With r²SCAN, we obtain for Pt₇MnGe₂ in I4/mmm a formation energy of -0.5 eV per atom.
Calculations on CaLaScSi2 in P4/mbm with r²SCAN yield a net spin moment of 0.0 μ_B/atom.
With r²SCAN, we obtain for Pd₄Na₃H₉ in R3̄m a shear modulus of elasticity of 27 GPa and an elastic modulus (E) of 73 GPa.
With r²SCAN, we obtain for Ti5Hg2C3 in R-3m a net spin moment of 0.0 μ_B/atom.
Calculations on the (112̄0) surface plane of Bi₃SbTe₆ in R3m with r2SCAN+rVV10 yield a surface energy γ of 0.6 J/m2.
Calculations on a germanium substitutional on phosphorus (Ge_P) in zinc-blende aluminium phosphide with the study of a defect (r2SCAN, against HSE06's band edges) yield an E_form (mid-gap Fermi level, growth conditions favoring the defect) of 1.18 eV.
With r²SCAN, we obtain for the (213̄1) surface plane of Rh₃Lu₂Ge in R3̄m a work function of 3.5 eV.
Calculations on HgMg₂Se₃ in P4̄m2 with r2SCAN+rVV10 yield a bulk modulus of 51 GPa.
With optB86b-vdW, we obtain for GeSi₂As₃ in C2/m a volume of 23 Å³/atom.
Calculations on ZrHf₇O₁₆ in P1 with r2SCAN0 yield a formation energy of -3.9 eV per atom.
Calculations on NiMgK₂F₆ in Fm3̄m with r2SCAN+U yield a formation energy of -3.1 eV per atom.
With r2SCAN, against HSE06's band edges, we obtain for a phosphorus interstitial (Pᵢ) in Zr₃O₃N₂ in Cmcm a donor ionization energy of 1.70 eV, an acceptor transition level relative to the valence band maximum of 2.38 eV and a distance of the deepest charge transition level from the closer band edge of 1.87 eV.
Calculations on Hf2TiO6 in P42/mnm with r2SCAN+rVV10 yield a net spin moment of 0.0 μ_B/atom.
With DD-r2SCANH with spin-orbit coupling, we obtain for niobyl phosphate (NbO(PO₄)) in P4/n a DD-r2SCANH minimum direct gap minus fundamental gap of 0.24 eV.
With r2SCAN+rVV10, we obtain for SrGeSe₂ in P2₁/c a D_calc of 4.81 g cm⁻³, a formation energy with respect to competing phases of 48 meV/atom and a crystal binding energy relative to isolated atoms of 4.14 eV per atom.
Calculations on Zn₃RhMg₂ in R3̄m with r2SCAN+rVV10 yield a D_calc of 6.22 g cm⁻³, a formation energy with respect to competing phases of -68 meV/atom, a crystal binding energy relative to isolated atoms of 2.80 eV per atom and an electronic DOS g(EF) of 0.38 per eV per atom.
Calculations on the (011̄8) surface plane of Sn₂Pd₅Mn₃ in R3̄m with r²SCAN yield a surface energy γ of 1.3 J/m2.
Calculations on Mo₂Ba₃O₉ in R3̄c with derived from HSE06, and from the study of doping limits (r2SCAN, against HSE06's band edges) yield a Fermi energy range ΔEF between the two doping limits of 3.13 eV.
Calculations on the (100) surface plane of GaFe₄Mn in P1̄ with r²SCAN yield a work function of 4.6 eV.
With r²SCAN, we obtain for the (112̄6) surface plane of Fe₉Sc₂Ho in R3̄m a surface energy γ of 2.0 J/m2.
With r²SCAN, we obtain for Fe2NiGa in F-43m a volume of 12 Å³/atom. Experiment gives Fe2NiGa (Fm-3m) a volume of 12.07 Å³/atom (diffraction).
Calculations on zinc-blende magnesium selenide with r²SCAN yield a bulk modulus of 50 GPa. When MgSe (Fm-3m) is measured, the bulk modulus is 62.8 GPa (powder, energy-dispersive X-ray diffraction under pressure).
Calculations on InAg₂Te₃ in Imm2 with r2SCAN+rVV10 yield a volume of 32 Å³/atom.
Calculations on Ga₃Rh₂Sr in Cmcm with r²SCAN yield a bulk modulus of 102 GPa.